First-principles data

Calculations on Zr₂PdN (space group Cmcm, #63) with PET-MAD, harmonic (on a structure that the potential relaxed and DFT didn't) yield a lowest optical phonon at Γ (negative if imaginary) by a learned potential of 67 cm⁻¹, a highest phonon at Γ without the LO shift by a learned potential of 498 cm⁻¹, a lowest phonon among the waves that double the cell (negative if imaginary) by a learned potential of 39 cm⁻¹, a most imaginary phonon (negative, or 0 if there is none) by a learned potential of 0 cm⁻¹, a top of the phonon spectrum by a learned potential of 501 cm⁻¹ and a mean phonon frequency by a learned potential of 229 cm⁻¹.
With a learned potential, harmonic, on a structure that the potential relaxed and DFT didn't, we obtain for CaNi₂B₂N (space group I4/mmm, #139) a lowest optical phonon at Γ (negative if imaginary) by a learned potential of 191 cm⁻¹, a highest phonon at Γ without the LO shift by a learned potential of 1212 cm⁻¹, a lowest phonon among the waves that double the cell (negative if imaginary) by a learned potential of 107 cm⁻¹, a most imaginary phonon (negative, or 0 if there is none) by a learned potential of 0 cm⁻¹, a top of the phonon spectrum by a learned potential of 1222 cm⁻¹ and a mean phonon frequency by a learned potential of 392 cm⁻¹.
With a learned potential, harmonic, on a structure that the potential relaxed and DFT didn't, we obtain for Ta₂NiH₂ (space group I4/mmm, #139) (element: H) a lowest optical phonon at Γ (negative if imaginary) by a learned potential of 101 cm⁻¹, a highest phonon at Γ without the LO shift by a learned potential of 1379 cm⁻¹, a lowest phonon among the waves that double the cell (negative if imaginary) by a learned potential of -48 cm⁻¹, a most imaginary phonon (negative, or 0 if there is none) by a learned potential of -64 cm⁻¹ and a top of the phonon spectrum by a learned potential of 1388 cm⁻¹.
Calculations on NbSiSb (space group P4/nmm) (element: Sb) with a learned potential, harmonic, on a structure that the potential relaxed and DFT didn't yield a lowest optical phonon at Γ (negative if imaginary) by a learned potential of 110 cm⁻¹, a highest phonon at Γ without the LO shift by a learned potential of 383 cm⁻¹, a lowest phonon among the waves that double the cell (negative if imaginary) by a learned potential of 71 cm⁻¹, a most imaginary phonon (negative, or 0 if there is none) by a learned potential of 0 cm⁻¹, a top of the phonon spectrum by a learned potential of 403 cm⁻¹ and a mean phonon frequency by a learned potential of 225 cm⁻¹.
With a learned potential, harmonic, on a structure that the potential relaxed and DFT didn't, we obtain for Zr2TiTcGe2 (space group Immm) a lowest optical phonon at Γ (negative if imaginary) by a learned potential of 121 cm⁻¹, a highest phonon at Γ without the LO shift by a learned potential of 305 cm⁻¹, a lowest phonon among the waves that double the cell (negative if imaginary) by a learned potential of -40 cm⁻¹, a most imaginary phonon (negative, or 0 if there is none) by a learned potential of -40 cm⁻¹ and a top of the phonon spectrum by a learned potential of 311 cm⁻¹.
Calculations on KNaLi₂S₂O₈ (space group P3, #143) with a learned potential, harmonic, on a structure that the potential relaxed and DFT didn't yield a lowest optical phonon at Γ (negative if imaginary) by a learned potential of 99 cm⁻¹, a highest phonon at Γ without the LO shift by a learned potential of 1232 cm⁻¹, a lowest phonon among the waves that double the cell (negative if imaginary) by a learned potential of 40 cm⁻¹, a most imaginary phonon (negative, or 0 if there is none) by a learned potential of 0 cm⁻¹, a top of the phonon spectrum by a learned potential of 1279 cm⁻¹ and a mean phonon frequency by a learned potential of 463 cm⁻¹.
Calculations on TiNF (space group Pmmn) with a learned potential, harmonic, on a structure that the potential relaxed and DFT didn't yield a lowest optical phonon at Γ (negative if imaginary) by a learned potential of 135 cm⁻¹, a highest phonon at Γ without the LO shift by a learned potential of 665 cm⁻¹, a lowest phonon among the waves that double the cell (negative if imaginary) by a learned potential of 44 cm⁻¹, a most imaginary phonon (negative, or 0 if there is none) by a learned potential of 0 cm⁻¹, a top of the phonon spectrum by a learned potential of 897 cm⁻¹ and a mean phonon frequency by a learned potential of 379 cm⁻¹.
With PET-MAD, harmonic, on a structure that the potential relaxed and DFT didn't, we obtain for TaNbN2Br2 (space group Pmm2) a lowest optical phonon at Γ (negative if imaginary) by a learned potential of 71 cm⁻¹, a highest phonon at Γ without the LO shift by a learned potential of 630 cm⁻¹, a lowest phonon among the waves that double the cell (negative if imaginary) by a learned potential of -82 cm⁻¹, a most imaginary phonon (negative, or 0 if there is none) by a learned potential of -82 cm⁻¹ and a top of the phonon spectrum by a learned potential of 667 cm⁻¹.
Calculations on NBrO₂F₄ (space group C2/m, #12) with a learned potential, harmonic, on a structure that the potential relaxed and DFT didn't yield a lowest optical phonon at Γ (negative if imaginary) by a learned potential of 47 cm⁻¹, a highest phonon at Γ without the LO shift by a learned potential of 2439 cm⁻¹, a lowest phonon among the waves that double the cell (negative if imaginary) by a learned potential of 32 cm⁻¹, a most imaginary phonon (negative, or 0 if there is none) by a learned potential of 0 cm⁻¹, a top of the phonon spectrum by a learned potential of 2462 cm⁻¹ and a mean phonon frequency by a learned potential of 393 cm⁻¹.
Calculations on lithium borohydride (LiBH₄) (space group P2₁3, #198) with a learned potential, harmonic, on a structure that the potential relaxed and DFT didn't yield a lowest optical phonon at Γ (negative if imaginary) by a learned potential of -4 cm⁻¹, a highest phonon at Γ without the LO shift by a learned potential of 2502 cm⁻¹, a lowest phonon among the waves that double the cell (negative if imaginary) by a learned potential of 65 cm⁻¹ and a top of the phonon spectrum by a learned potential of 2504 cm⁻¹.
Calculations on CsWO₄H (space group P2₁/c, #14) with a learned potential, harmonic, on a structure that the potential relaxed and DFT didn't yield a lowest optical phonon at Γ (negative if imaginary) by a learned potential of 43 cm⁻¹, a highest phonon at Γ without the LO shift by a learned potential of 3641 cm⁻¹, a lowest phonon among the waves that double the cell (negative if imaginary) by a learned potential of 23 cm⁻¹, a most imaginary phonon (negative, or 0 if there is none) by a learned potential of 0 cm⁻¹, a top of the phonon spectrum by a learned potential of 3642 cm⁻¹ and a mean phonon frequency by a learned potential of 535 cm⁻¹.
With a learned potential, harmonic, on a structure that the potential relaxed and DFT didn't, we obtain for lithium tetrafluoroborate (LiBF₄) (space group Pmn2₁, #31) a lowest optical phonon at Γ (negative if imaginary) by a learned potential of 87 cm⁻¹, a highest phonon at Γ without the LO shift by a learned potential of 1159 cm⁻¹, a lowest phonon among the waves that double the cell (negative if imaginary) by a learned potential of 75 cm⁻¹, a most imaginary phonon (negative, or 0 if there is none) by a learned potential of 0 cm⁻¹, a top of the phonon spectrum by a learned potential of 1251 cm⁻¹ and a mean phonon frequency by a learned potential of 452 cm⁻¹.
Calculations on LaPt5 (space group P6/mmm) (element: La) with PET-MAD, harmonic (on a structure that the potential relaxed and DFT didn't) yield a lowest optical phonon at Γ (negative if imaginary) by a learned potential of 44 cm⁻¹, a highest phonon at Γ without the LO shift by a learned potential of 210 cm⁻¹, a lowest phonon among the waves that double the cell (negative if imaginary) by a learned potential of 25 cm⁻¹, a most imaginary phonon (negative, or 0 if there is none) by a learned potential of 0 cm⁻¹, a top of the phonon spectrum by a learned potential of 230 cm⁻¹ and a mean phonon frequency by a learned potential of 107 cm⁻¹.
Calculations on KHg₂ (space group P6/mmm, #191) with PET-OMAD, harmonic (on a structure that the potential relaxed and DFT didn't) yield a lowest optical phonon at Γ (negative if imaginary) by a learned potential of 33 cm⁻¹, a highest phonon at Γ without the LO shift by a learned potential of 111 cm⁻¹, a lowest phonon among the waves that double the cell (negative if imaginary) by a learned potential of -28 cm⁻¹, a most imaginary phonon (negative, or 0 if there is none) by a learned potential of -28 cm⁻¹ and a top of the phonon spectrum by a learned potential of 145 cm⁻¹.
With PET-OMAD, harmonic (on a structure that the potential relaxed and DFT didn't), we obtain for LiZn₂Al (space group Fm3̄m, #225) a lowest optical phonon at Γ (negative if imaginary) by a learned potential of 117 cm⁻¹, a highest phonon at Γ without the LO shift by a learned potential of 339 cm⁻¹, a lowest phonon among the waves that double the cell (negative if imaginary) by a learned potential of -41 cm⁻¹, a most imaginary phonon (negative, or 0 if there is none) by a learned potential of -41 cm⁻¹ and a top of the phonon spectrum by a learned potential of 352 cm⁻¹.
Calculations on Sr2Nb2O7 (space group Ima2) with a learned potential, harmonic, on a structure that the potential relaxed and DFT didn't yield a lowest optical phonon at Γ (negative if imaginary) by a learned potential of 55 cm⁻¹, a highest phonon at Γ without the LO shift by a learned potential of 889 cm⁻¹, a lowest phonon among the waves that double the cell (negative if imaginary) by a learned potential of 52 cm⁻¹, a most imaginary phonon (negative, or 0 if there is none) by a learned potential of 0 cm⁻¹, a top of the phonon spectrum by a learned potential of 918 cm⁻¹ and a mean phonon frequency by a learned potential of 337 cm⁻¹. Experimentally, Sr2Nb2O7 (Cmc21) has a highest zone-centre phonon of 864.9 cm⁻¹ (300 K, Raman scattering).
Calculations on Ti₄MoB₂ (space group Cmmm, #65) with a learned potential, harmonic, on a structure that the potential relaxed and DFT didn't yield a lowest optical phonon at Γ (negative if imaginary) by a learned potential of 114 cm⁻¹, a highest phonon at Γ without the LO shift by a learned potential of 723 cm⁻¹, a lowest phonon among the waves that double the cell (negative if imaginary) by a learned potential of -23 cm⁻¹, a most imaginary phonon (negative, or 0 if there is none) by a learned potential of -23 cm⁻¹ and a top of the phonon spectrum by a learned potential of 726 cm⁻¹.
With PET-MAD, harmonic, on a structure that the potential relaxed and DFT didn't, we obtain for Na₂LiPO₄ (space group I4̄, #82) a lowest optical phonon at Γ (negative if imaginary) by a learned potential of 111 cm⁻¹, a highest phonon at Γ without the LO shift by a learned potential of 992 cm⁻¹, a lowest phonon among the waves that double the cell (negative if imaginary) by a learned potential of -10 cm⁻¹, a most imaginary phonon (negative, or 0 if there is none) by a learned potential of -44 cm⁻¹ and a top of the phonon spectrum by a learned potential of 1078 cm⁻¹.
Calculations on CaPdN (space group P4/mmm) with a learned potential, harmonic, on a structure that the potential relaxed and DFT didn't yield a lowest optical phonon at Γ (negative if imaginary) by a learned potential of 168 cm⁻¹, a highest phonon at Γ without the LO shift by a learned potential of 768 cm⁻¹, a lowest phonon among the waves that double the cell (negative if imaginary) by a learned potential of 76 cm⁻¹, a most imaginary phonon (negative, or 0 if there is none) by a learned potential of 0 cm⁻¹, a top of the phonon spectrum by a learned potential of 772 cm⁻¹ and a mean phonon frequency by a learned potential of 277 cm⁻¹.
Calculations on ScNbRhH₂ (space group P4/nmm, #129) (element: H) with a learned potential, harmonic, on a structure that the potential relaxed and DFT didn't yield a lowest optical phonon at Γ (negative if imaginary) by a learned potential of 73 cm⁻¹, a highest phonon at Γ without the LO shift by a learned potential of 1305 cm⁻¹, a lowest phonon among the waves that double the cell (negative if imaginary) by a learned potential of 43 cm⁻¹, a most imaginary phonon (negative, or 0 if there is none) by a learned potential of 0 cm⁻¹, a top of the phonon spectrum by a learned potential of 1315 cm⁻¹ and a mean phonon frequency by a learned potential of 597 cm⁻¹.
Calculations on Al₄CrO₅(OH)₅ (space group Cm, #8) with a learned potential, harmonic, on a structure that the potential relaxed and DFT didn't yield a lowest optical phonon at Γ (negative if imaginary) by a learned potential of 195 cm⁻¹, a highest phonon at Γ without the LO shift by a learned potential of 2784 cm⁻¹, a lowest phonon among the waves that double the cell (negative if imaginary) by a learned potential of 58 cm⁻¹, a most imaginary phonon (negative, or 0 if there is none) by a learned potential of 0 cm⁻¹, a top of the phonon spectrum by a learned potential of 3086 cm⁻¹ and a mean phonon frequency by a learned potential of 779 cm⁻¹.
With a learned potential, harmonic, on a structure that the potential relaxed and DFT didn't, we obtain for HgI₂O₆ (space group Pc, #7) a lowest optical phonon at Γ (negative if imaginary) by a learned potential of -35 cm⁻¹, a highest phonon at Γ without the LO shift by a learned potential of 831 cm⁻¹, a lowest phonon among the waves that double the cell (negative if imaginary) by a learned potential of -30 cm⁻¹, a most imaginary phonon (negative, or 0 if there is none) by a learned potential of -35 cm⁻¹ and a top of the phonon spectrum by a learned potential of 849 cm⁻¹.
Calculations on LiCl₃ (space group Pnma, #62) with a learned potential, harmonic, on a structure that the potential relaxed and DFT didn't yield a lowest optical phonon at Γ (negative if imaginary) by a learned potential of -20 cm⁻¹, a highest phonon at Γ without the LO shift by a learned potential of 544 cm⁻¹, a lowest phonon among the waves that double the cell (negative if imaginary) by a learned potential of -18 cm⁻¹, a most imaginary phonon (negative, or 0 if there is none) by a learned potential of -20 cm⁻¹ and a top of the phonon spectrum by a learned potential of 546 cm⁻¹.
With a learned potential, harmonic, on a structure that the potential relaxed and DFT didn't, we obtain for ZrTa4H5 (space group Cccm) (element: H) a lowest optical phonon at Γ (negative if imaginary) by a learned potential of 65 cm⁻¹, a highest phonon at Γ without the LO shift by a learned potential of 1525 cm⁻¹, a lowest phonon among the waves that double the cell (negative if imaginary) by a learned potential of 30 cm⁻¹, a most imaginary phonon (negative, or 0 if there is none) by a learned potential of 0 cm⁻¹, a top of the phonon spectrum by a learned potential of 1531 cm⁻¹ and a mean phonon frequency by a learned potential of 749 cm⁻¹.